Computed values

| compound | space group | system | theory | remark | result | measured |
|---|---|---|---|---|---|---|
| Li2PdSn | F-43m | - | r2SCAN+rVV10 | - | magnetic moment 0.00 μB/atom | - |
| GaV(BO3)2 | R-3 | temperature: 300 | Boltzmann equation in r2SCAN | - | mean width of the phonons, as a share of their frequency, at 300 K by the Boltzmann equation in r2SCAN 0.87 %; share of the lattice thermal conductivity that is tunnelling between modes at 300 K by the Boltzmann equation in r2SCAN 1.62 % | - |
| NaMoO2 | P-1 | - | r²SCAN | - | magnetic moment 0.00 μB/atom | - |
| AgTaO3 | R-3c | - | r²SCAN | - | magnetic moment 0.00 μB/atom | - |
| PtCu6Au | Fm-3m | - | r²SCAN | - | magnetic moment 0.00 μB/atom | - |
| LuMn3B2 | P6/mmm | (11-20) surface | r²SCAN | - | surface energy 2.26 J/m2 | - |
| LaNiAsO6 | P-6c2 | - | r2SCAN, at 300 K with vibrations | - | volume at 300 K with vibrations by r2SCAN 12.06 Å³ per atom | - |
| Hf3TiO2N4 | Ibca | - | Meep, on r2SCAN with the gap of HSE06 | - | efficiency of a flat lens's zone at 532 nm 80 % | - |
| ordered In0.2Al0.8N | Cmc2_1 | temperature: 300, grain: 20 | HSE06 | - | lattice thermal conductivity in its best direction at 300 K by the Boltzmann equation in HSE06 105.19 W/(m K); mean lattice thermal conductivity with one isotope of each element at 300 K by the Boltzmann equation in HSE06 71.78 W/(m K); share of the heat-carrying phonons' scattering that is by four-phonon collisions at 300 K by the Boltzmann equation in HSE06 2.0 %; free path beyond which half of the heat is carried at 300 K by the Boltzmann equation in HSE06 170.2 nm; lattice thermal conductivity along a at 300 K by the Boltzmann equation in HSE06 105.19 W/(m K); lattice thermal conductivity along b at 300 K by the Boltzmann equation in HSE06 34.35 W/(m K) | - |
| RbK2Bi3S6 | P-3m1 | - | r2SCAN+rVV10 | - | volume 27.3 Å³/atom | - |
| BaY4Ge3Si2O17 | P2_1/m | - | first-order quasi-harmonic phonons in HSE06 (with r2SCAN's k-mesh correction) | - | volume at 300 K with vibrations by HSE06 14.10 Å³ per atom; share of the positive part of the expansion at 300 K that modes with a negative Grüneisen parameter cancel, by HSE06 12 % | - |
| AlN | F-43m | - | r2SCAN+rVV10 | - | bulk modulus 212 GPa | AlN (wurtzite, P63mc): bulk modulus 207.9 GPa |
| SnSeS | P-3m1 | - | r2SCAN+rVV10 | - | bulk modulus 34 GPa | - |
| NaMg2AlSe4 | Pmn21 | - | r²SCAN | without LO-TO splitting | highest zone-center phonon 378 cm-1 | - |
| C11b NbSi2 | - | spin-orbit: if heavy | r²SCAN | - | phonon-limited resistivity at 300 K along the best direction in r2SCAN, with any correction for spin-orbit coupling 10.95 μΩ cm; ratio of the highest to the lowest resistivity by direction in r2SCAN, with any correction for spin-orbit coupling 1.28; phonon-limited resistivity at 77 K by Ziman's formula in r2SCAN, with any correction for spin-orbit coupling 0.93 μΩ cm; rise of the phonon-limited resistivity with temperature at 300 K in r2SCAN, with any correction for spin-orbit coupling 0.409 % per K; Drude lifetime of the electrons at 300 K in r2SCAN, with any correction for spin-orbit coupling 13.8 fs; plasma energy in r2SCAN, with any correction for spin-orbit coupling 5.47 eV | - |
| BaSrHgSn | P4/nmm | temperature: 300, bands: hse06, carriers: holes, doping: 19 | phonons at Γ and the response to a field (r2SCAN) | - | static permittivity, as AMSET was given it 62.0; polar phonon's effective energy 11 meV | - |